Computed values

With DFT-r2SCAN, we obtain for orthorhombic Mn3As (Cmcm, #63) a maximum local magnetic moment of 3.93 Bohr magnetons, a saturation magnetization of 0.00 T and an absolute spin polarisation at the Fermi level of 0.00 %.

Calculations on orthorhombic Pu2Si3 (Cmcm, #63) with DFT-r2SCAN yield a maximum local magnetic moment of 5.06 Bohr magnetons, a saturation magnetization of 0.00 T, an absolute spin polarisation at the Fermi level of 0.00 % and an energy of the lowest non-ferromagnetic order relative to the ferromagnetic state of -96 meV per magnetic atom.

Calculations on clinopyroxene CaMnGe2O6 with r2SCAN+U yield a maximum local magnetic moment of 4.21 Bohr magnetons, a saturation magnetization of 0.00 T and an energy of the lowest non-ferromagnetic order relative to the ferromagnetic state of -8 meV per magnetic atom. When it is measured, the ordered moment is 4.44 μB (for Mn, 1.4 K, neutron powder diffraction).

Calculations on monoclinic CuMg2IrO6 (P2_1/c, #14) with DFT-r2SCAN yield a maximum local magnetic moment of 0.91 Bohr magnetons, a saturation magnetization of 0.00 T, an absolute spin polarisation at the Fermi level of 0.00 % and an energy of the lowest non-ferromagnetic order relative to the ferromagnetic state of -23 meV per magnetic atom.

With r2SCAN+U, we obtain for orthorhombic La3MoO7 (Pmn2_1, #31) (remark: the magnetic order is undecided) a maximum local magnetic moment of 0.54 Bohr magnetons, a saturation magnetization of 0.07 T and an energy of the lowest non-ferromagnetic order relative to the ferromagnetic state of 0.0 meV per magnetic atom.

With DFT-r2SCAN, we obtain for orthorhombic GdMo2SiC (Cmcm, #63) a maximum local magnetic moment of 7.00 Bohr magnetons, a saturation magnetization of 0.00 T, an absolute spin polarisation at the Fermi level of 0.00 % and an energy of the lowest non-ferromagnetic order relative to the ferromagnetic state of -6 meV per magnetic atom.

With DFT-r2SCAN, we obtain for cubic SmYCo4 (F-43m, #216) (remark: 4f moments left out) a maximum local magnetic moment of 1.45 Bohr magnetons, a saturation magnetization of 0.49 T, an absolute spin polarisation at the Fermi level of 80 % and an energy of the lowest non-ferromagnetic order relative to the ferromagnetic state of 16 meV per magnetic atom.

With DFT-r2SCAN, we obtain for cubic BaInO3 (Pm-3m, #221) a maximum local magnetic moment of 0.33 Bohr magnetons, a saturation magnetization of 0.15 T, an absolute spin polarisation at the Fermi level of 100 % and an energy of the lowest non-ferromagnetic order relative to the ferromagnetic state of 20 meV per magnetic atom.

With DFT-r2SCAN, we obtain for monoclinic Ti2VO5 (C2/c, #15) a maximum local magnetic moment of 1.84 Bohr magnetons, a saturation magnetization of 0.00 T and an energy of the lowest non-ferromagnetic order relative to the ferromagnetic state of -3 meV per magnetic atom.

With DFT-r2SCAN, we obtain for monoclinic Co3Ni7 (C2/m, #12) a maximum local magnetic moment of 2.05 Bohr magnetons, a saturation magnetization of 1.19 T, an absolute spin polarisation at the Fermi level of 70 % and an energy of the lowest non-ferromagnetic order relative to the ferromagnetic state of 68 meV per magnetic atom.

With DFT-r2SCAN, we obtain for orthorhombic V3Al2B2 (Cmmm, #65) a maximum local magnetic moment of 2.19 Bohr magnetons, a saturation magnetization of 0.00 T, an absolute spin polarisation at the Fermi level of 0.00 % and an energy of the lowest non-ferromagnetic order relative to the ferromagnetic state of -104 meV per magnetic atom.

With DFT-r2SCAN, we obtain for Tb7MnI12 (R-3) (remark: 4f moments left out) a maximum local magnetic moment of 3.05 Bohr magnetons, a saturation magnetization of 0.00 T and an energy of the lowest non-ferromagnetic order relative to the ferromagnetic state of -4 meV per magnetic atom.

Calculations on tetragonal Zn2VO4 (P4_122, #91) with DFT-r2SCAN (remark: the magnetic order is undecided) yield a maximum local magnetic moment of 0.80 Bohr magnetons, a saturation magnetization of 0.16 T and an energy of the lowest non-ferromagnetic order relative to the ferromagnetic state of 1 meV per magnetic atom.

With r2SCAN+U, we obtain for triclinic Mn3Fe4(PO4)6 (P-1, #2) a maximum local magnetic moment of 4.24 Bohr magnetons, a saturation magnetization of 0.00 T and an energy of the lowest non-ferromagnetic order relative to the ferromagnetic state of -25.2 meV per magnetic atom.

Calculations on hexagonal Sc5Pb3 (P6_3/mcm, #193) with DFT-r2SCAN (remark: the magnetic order is undecided) yield a maximum local magnetic moment of 0.08 Bohr magnetons, a saturation magnetization of 0.03 T, an absolute spin polarisation at the Fermi level of 10 % and an energy of the lowest non-ferromagnetic order relative to the ferromagnetic state of 0.0 meV per magnetic atom.

Calculations on Fe8Co2Si (C2/m) with DFT-r2SCAN yield a maximum local magnetic moment of 2.83 Bohr magnetons, a saturation magnetization of 2.23 T, an absolute spin polarisation at the Fermi level of 22 % and an energy of the lowest non-ferromagnetic order relative to the ferromagnetic state of 72 meV per magnetic atom.

With DFT-r2SCAN, we obtain for Gd2O3 (R-3) (remark: the magnetic order is undecided) a maximum local magnetic moment of 6.85 Bohr magnetons, a saturation magnetization of 0.52 T and an energy of the lowest non-ferromagnetic order relative to the ferromagnetic state of -4.3 meV per magnetic atom.

Calculations on orthorhombic Ni3Cu5 (Cmmm, #65) with OFR2 (remark: the magnetic order is undecided) yield a maximum local magnetic moment of 0.20 Bohr magnetons, a saturation magnetization of 0.00 T, an absolute spin polarisation at the Fermi level of 0.00 % and an energy of the lowest non-ferromagnetic order relative to the ferromagnetic state of -2 meV per magnetic atom.

With DFT-r2SCAN, we obtain for Sr3HgN (Pm-3m) a maximum local magnetic moment of 0.49 Bohr magnetons, a saturation magnetization of 0.00 T, an absolute spin polarisation at the Fermi level of 0.00 % and an energy of the lowest non-ferromagnetic order relative to the ferromagnetic state of -123 meV per magnetic atom.

Calculations on trigonal Sc4V2O9 (P-3c1, #165) with r2SCAN+U yield a maximum local magnetic moment of 1.52 Bohr magnetons, a saturation magnetization of 0.00 T and an energy of the lowest non-ferromagnetic order relative to the ferromagnetic state of -7 meV per magnetic atom.

Calculations on cubic Sc3ZnC (Pm-3m, #221) with DFT-r2SCAN yield a maximum local magnetic moment of 0.15 Bohr magnetons, a saturation magnetization of 0.11 T, an absolute spin polarisation at the Fermi level of 52 % and an energy of the lowest non-ferromagnetic order relative to the ferromagnetic state of 12 meV per magnetic atom.

With r2SCAN+rVV10, we obtain for Ti4CoSb2 (I4/mcm) (remark: the magnetic order is undecided) a maximum local magnetic moment of 0.32 Bohr magnetons, a saturation magnetization of 0.00 T, an absolute spin polarisation at the Fermi level of 0.00 % and an energy of the lowest non-ferromagnetic order relative to the ferromagnetic state of -1 meV per magnetic atom.

With r2SCAN+U, we obtain for triclinic Co2P3O10 (P-1, #2) a maximum local magnetic moment of 2.92 Bohr magnetons, a saturation magnetization of 0.00 T and an energy of the lowest non-ferromagnetic order relative to the ferromagnetic state of -13 meV per magnetic atom.

Calculations on monoclinic Dy2MnPtO6 (P2_1/c, #14) with r2SCAN+U (remark: 4f moments left out) yield a maximum local magnetic moment of 4.08 Bohr magnetons, a saturation magnetization of 0.00 T and an energy of the lowest non-ferromagnetic order relative to the ferromagnetic state of -21 meV per magnetic atom.